At the HSE06 level, tristrontium tungstate [C2/m, #12] (biaxially strained by +2% in the (010) plane) shows a mean atomic volume of 15.3 Å³/atom.
According to LDA, ordered PtIn0.75Ga0.25 [I4/mmm, #139] (remark: doubtful: it includes the strain energy of another functional's geometry) has a formation enthalpy of -0.40 eV per atom.
According to PBEsol, Co3PtNi2 [P2/m, #10] (remark: without LO-TO splitting) has a highest phonon wavenumber at q = 0 (without LO–TO splitting) of 289 cm^-1.
According to HSE06, Mo3SiC [Cmcm] (on the lattice of Ta3SiC) has a calculated energy gap of 0.00 eV.
At the BEEF-vdW level, Ti2SiAsTe2 [P-4m2] shows a formation enthalpy of -0.59 eV per atom.
At the HSE06 level, Pd3PtTe6 [R3m, #160] shows a mean density of states in a window of roughly ±0.2 eV centred on EF of 0.258 states/eV per atom.
According to PBEsol+DMFT, TaMo [Fd-3m, #227] has a largest persistent d-electron local moment in the paramagnet of 0.064 μB, a largest instantaneous d-electron local moment of 1.749 μB and a ratio of the quasiparticle effective mass to the band mass of 1.039.
According to mBEEF, CeAuGe [P63mc, #186] (biaxially strained by -2.4% in the (11-20) plane) has a spin polarisation near the Fermi level of 91.63 % and a highest spin magnetic moment among all atomic sites of 0.919 μB. As measured, unstrained CeAuGe (P63mc) has an ordered moment of 1.05 μB (for Ce, 1.5 K, neutron powder diffraction).
According to PET-MAD-S 1.6 (machine-learned potential), Mg5CdS2Se4 [P1, #1] has a mean atomic volume of 25.5 Å³/atom.
According to PBEsol, Cu4Sc4Se7S [Imm2, #44] (remark: doubtful) has an electron effective mass of 1.13 mₑ.
According to LDA, rock-salt LuBi [Fm-3m] has a mean atomic volume of 27.8 Å³/atom.
At the AK13 level, orthorhombic-I HfO2 [Pbca] (+2% uniaxial strain along [100]) shows a calculated smallest valence-to-conduction band gap at the same k-point of 5.184 eV. Measurements on unstrained HfO2 (phase not stated) find a smallest direct gap of 5.9 eV.